First-principles data

## 8H-zinc sulphide (space group #186)
HSE06@PBE results
theoretical Eg: 3.34 eV
expt.: band gap = 3.83 eV (8H)

## Mo4GaSe8 (space group F-43m), -1.6% biaxial strain in the (001) plane
DFT-LDA results
remark: doubtful: the smearing may have much effect on the result
net spin moment: 0.00 μB per atom

## InGaAl2O6 (space group #146), (0001) in-plane biaxial strain of +2%
DFT (PBE) results
electron effective mass m*: 0.26 m_e

## Sb4O5S5 (space group #2)
SevenNet-0 (machine-learned potential) results
remark: without LO-TO splitting
highest phonon wavenumber at q = 0 (without LO–TO splitting): 901 1/cm

## LiBaBiTeO6 (space group #216)
r2SCAN meta-GGA results
remark: without LO-TO splitting
highest phonon wavenumber at q = 0 (without LO–TO splitting): 736 1/cm

## cesium sodium yttrium chloride (space group #123), P4/mmm ordering, 67% unlike pairs
PET-OMat-S (machine-learned potential) results
volume: 32.8 Å³/atom
expt.: Cs2NaYCl6 (Fm-3m): volume = 30.97 Å³/atom (diffraction)

## WSeTe, two-dimensional crystal, uniaxial Δa/a0 = +2.25%, with a the shortest lattice vector
DFT (PBEsol) results
remark: doubtful
ionisation energy: 5.36 eV

## Cs2SnPbCl6 (space group #123), (001) in-plane biaxial strain of -2%
DFT (PBE) results
direction-averaged hole mass mh (harmonic mean): 0.120 m_e
energy relative to the unstrained structure: 6.487 meV per atom
average in-plane stress (tensile positive): -1.538 GPa

## FeCo7 (space group #123), -1.5% strain along the [100] axis, no transverse cell relaxation
DFT (PBE) results
density of states N(E) averaged over approximately EF ± 0.2 eV: 1.079 states/eV per atom
electron spin polarization in an energy window around EF: -62.03 %
highest spin moment of any atom: 2.541 Bohr magnetons

## 3C-silicon carbide, uniaxially strained by -1% along [001]
PBE+D3(BJ) results
remark: without LO-TO splitting
highest phonon wavenumber at q = 0 (without LO–TO splitting): 800 1/cm
expt.: unstrained SiC (3C (zinc blende), F-43m): highest zone-centre phonon = 797.5 cm⁻¹ (292 K, FTIR reflectance)

## 2H-indium(III) arsenide
vdW-DF-C09 results
remark: doubtful
elastic stiffness constant C44: 18.88 GPa
Poisson's ratio νH in the Hill approximation: 0.335
Vickers hardness HV from an empirical formula: 3.080 GPa
longitudinal sound speed in the polycrystalline material: 3.880 km/s
vt (polycrystal): 1.933 km/s
θD from elastic constants: 210.5 K
expt.: InAs (F-43m): Poisson's ratio = 0.3, microindentation hardness = 380 kgf/mm², longitudinal speed of sound = 4.35 km/s, transverse speed of sound = 2.35 km/s; InAs (sphalerite, F-43m): Debye temperature = 249 K

## NbV3O8 (space group #21)
DFT (PBEsol) results
volume: 11.3 Å³/atom